First-principles data

Formula; Space group; Case; measured; Method; Remark; Result
Co5Pt2Cu; P3m1; +1.5% biaxial strain in the (0001) plane, other dimensions held; -; DFT-PBEsol; -; net spin moment 1.12 μB/atom
Ti2CN; R-3m; -; -; SCAN; -; "DOS near E_F (about ±0.2 eV) 0.319 states/eV per atom; average Fermi velocity 6.187 10⁵ m/s"
CdCaGeSe₃; P6̄; -; -; PET-OMat-S (machine-learned potential); -; mean atomic volume 27.6 A^3/atom
calcium thallium silicide CaTl₂Si₂; P4mm; -; -; DFT-PBEsol; -; formation enthalpy 0.23 eV per atom
fluorite TiO2; Fm-3m; -; TiO2 (anatase, I41/amd): band gap 3.2 eV; DFT-HSE06; -; theoretical band gap E_g 2.63 eV
α-PbF2; Pnma; +1.2% biaxial strain in the (001) plane; -; DFT-PBEsol; -; "hole effective mass (harmonic mean over directions) 1.720 mₑ; total energy per atom referenced to zero strain 0.713 meV per atom; mean biaxial stress (tension positive) 1.005 GPa"
cubic BaTiO3; Pm-3m; -; bulk modulus 200 GPa (cubic perovskite); DFT (LDA); -; bulk elastic modulus 194 GPa
niobium selenide Nb₂Se₅; Pbam; -; -; DFT-PBEsol; without LO-TO splitting; top zone-centre optical mode 322 cm^-1
chromium cobalt bromide CrCoBr₄; Cmmm; -; -; DFT-PBEsol; -; maximum distance from Co to its first-shell neighbors 2.580 angstrom
I; Fmmm; at 2 GPa; I (Cmce) at ambient pressure: volume 41.15 Å³/atom (100 K, diffraction); PBE+D3(BJ); -; mean atomic volume 36.6 A^3/atom
ordered Ta₀.₅Nb₀.₅VO₅; Pm; -; -; DFT-r2SCAN; -; hole effective mass (harmonic mean over directions) 2.412 mₑ
tungsten platinum oxide WPtO₄; Cmmm; -; -; WC; -; DOS near E_F (about ±0.2 eV) 0.381 states/eV per atom
iron bismuth arsenide Fe₁₀Bi₄As; R3̄m; -; -; DFT-PBE; -; mean atomic volume 18.1 A^3/atom
BiNaF₂I₂; P4mm; -; -; SevenNet-l3i5 (machine-learned potential); "doubtful: it relaxed to a cell whose proportions differ from the given one's by over 8%; without LO-TO splitting"; top zone-centre optical mode 271 cm^-1
zirconium niobium carbide ZrNb₅C₆; R32; at 3 GPa; -; DFT (LDA); doubtful: the average over energy may be far from the value at the Fermi level itself, and can even change the other way; DOS near E_F (about ±0.4 eV) 0.735 states/eV per atom
copper chromium sulfide CuCrS₂; R3̄m; -2% uniaxial strain along [0001]; -; DFT-PBEsol; -; mean transverse normal strain 1.025 %
bcc Fe; -; -2% biaxial strain in the (001) plane; unstrained Fe (Im-3m): volume 11.78 Å³/atom (298 K, diffraction); PET-OMat-S (machine-learned potential); -; mean atomic volume 11.1 A^3/atom
Ga2NP; R3m; -2.4% uniaxial strain along [0001]; -; DFT (LDA); -; "DOS near E_F (about ±0.2 eV) 0.063 states/eV per atom; total energy per atom referenced to zero strain 6.200 meV per atom; applied uniaxial stress (σ > 0 for tension) -5.576 GPa"
WSSe; P3̄m1; P-3m1 order with 10% unlike pairs; -; GFN1-xTB (tight binding); -; mean atomic volume 17.9 A^3/atom
CsCl-type AgLa; -; -; volume 26.58 Å³/atom (diffraction); r2SCAN+rVV10; -; mean atomic volume 27.2 A^3/atom
WHfSiGe; Pmmm; -; -; DFT-PBE; -; formation enthalpy -0.06 eV per atom
ZrHfPbBaO₆; Pmmm; -1% uniaxial strain along [010]; -; MACE-MPA-0+D3(BJ) (machine-learned potential); -; mean atomic volume 14.6 A^3/atom
intermetallic Pd₄Cu₅Sn₃; P3m1; -; -; DFT-PBEsol; -; mean atomic volume 14.8 A^3/atom
lithium arsenide LiAs; P4/mmm; -; LiAs (P21/c): volume 18.01 Å³/atom (diffraction); DFT (LDA); -; mean atomic volume 15.3 A^3/atom
Li₂BiAsSnS₆; P3; -; -; PBE0@PBE; -; theoretical band gap E_g 1.69 eV
tantalum tungsten molybdenum phosphide TaWMo₃P₅; P3m1; -1.6% biaxial strain in the (10-10) plane; -; DFT-PBEsol; -; mean atomic volume 14.2 A^3/atom
Al7PAs6; Imm2; -0.5% biaxial strain in the (001) plane; -; GFN1-xTB (tight binding); -; mean atomic volume 21.5 A^3/atom
Hf₂CN; P4/mmm; on the lattice of Ti2CN; -; SevenNet-l3i5 (machine-learned potential); -; bulk elastic modulus 546 GPa
intermetallic W₃Mo₃Co₇; R3m; -; -; DFT-PBE; -; net spin moment 0.10 μB/atom
Mo₂Ti₅C₃N₄; Imm2; -; -; PET-OMAD-S (machine-learned potential); -; formation enthalpy -1.22 eV per atom
Zr₃Si₃N₈; R3̄m; on the lattice of Zr3Ge3N8; -; GLLB-SC; -; hole effective mass (harmonic mean over directions) 0.734 mₑ
LiInO2; P4/mmm; -; -; DFT-PBEsol; without LO-TO splitting; top zone-centre optical mode 659 cm^-1